Sn3Si7 (I-4m2), -1% biaxial strain in the (001) plane; HSE06; ΔE vs. the undeformed cell: 2.141 meV atom⁻¹; ⟨σ_∥⟩ (tension positive): -1.428 GPa
KCd₂InTeSe₃ (#8); MACE-MPA-0 (machine-learned potential); formation energy per atom: -0.7 eV per atom
3R-molybdenum(IV) telluride (#160), -1.5% biaxial strain in the (0001) plane; r²SCAN+rVV10; average volume per atom: 25 Å³/atom; vs lab value: unstrained MoTe2 (P63/mmc): volume = 24.96 Å³/atom (diffraction)
magnesium silicon nitride (#122), at 15 GPa; HISS; theoretical band gap: 5.6 eV; vs lab value: MgSiN2 (wurtzite-type superstructure, orthorhombic, Pna21) at ambient pressure: band gap = 5.6 eV (powder, X-ray absorption and emission spectroscopy)
Mg2ZnN2 (I4/mmm), -2% uniaxial strain along [100]; PBEsol; ΔE vs. the undeformed cell: 3.820 meV atom⁻¹; applied uniaxial stress (σ > 0 for tension): -5.124 GPa
BeZnTe₂ (#26); PET-OMat-S+D3(BJ) (machine-learned potential); bulk modulus K: 54 GPa
Ba2PdAuP2 (P-6m2); MACE-MPA-0 (machine-learned potential); bulk modulus K: 64 GPa
Pb₃SnS₄ (#166); HSE06; theoretical band gap: 0.5 eV
half-Heusler NbFeBi (#216); r2SCAN; ρ: 10.75 g/cc; average distance from each atom to its closest neighbor: 2.618 Å; lattice parameter a: 6.046 Å; average Bi-site bond length (4 nearest neighbors): 2.618 Å
Li₂Cu₂SeTe (#187); PET-MAD-S 1.6 (machine-learned potential); elastic tensor component C44: 4.74 GPa; Poisson's ratio ν_H in the Hill approximation: 0.388; aggregate compressional wave velocity V_P: 3.389 km/s; v_t (polycrystal): 1.449 km/s; elastic Debye temperature θ_D: 183.7 K
V₂MoRu (#225); mBEEF; average volume per atom: 14 Å³/atom
Ga₂Al₅As₅P₂ (#160); PET-OMat-S (machine-learned potential); lowest optical phonon frequency at Γ (imaginary shown as negative): 40.07 cm⁻¹; average lattice thermal conductivity at 300 K: 43.17 W m⁻¹ K⁻¹; basal-plane (⊥ c) lattice thermal conductivity at T = 300 K: 45.48 W m⁻¹ K⁻¹; κ_L,c(300 K): 38.57 W m⁻¹ K⁻¹; average κ_L at 300 K (isotopically pure): 43.70 W m⁻¹ K⁻¹
Hf₄V₂CN (#164); MACE-MPA-0 (machine-learned potential); formation energy per atom: -0.5 eV per atom
Ta₄Pd₅Pt (#65); MACE-MPA-0 (machine-learned potential); v_t (polycrystal): 2.144 km/s; elastic Debye temperature θ_D: 283.0 K
CsRbOsO₂F₄ (#8), -1.5% biaxial strain in the (001) plane; PBEsol (remark: without LO-TO splitting); highest Γ-point phonon frequency: 932 cm⁻¹
Ga₃AlAs₄ (#156); PET-OMAD-S (machine-learned potential); average volume per atom: 23 Å³/atom